DFT results

compound; symmetry; functional; result; expt.
AgV2(PO4)3; R-3c; hybrid DFT (HSE06); computed direct gap Eg^dir 2.45 eV; -
zinc telluride; P6_3mc; hybrid DFT (HSE06); "computed direct gap Eg^dir 2.33 eV; computed Eg (with SOC) 2.02 eV; computed min. direct gap (incl. SOC) 2.02 eV"; "ZnTe (F-43m): band gap 2.26 eV; ZnTe (sphalerite, F-43m): band gap 2.25 eV (at Γ)"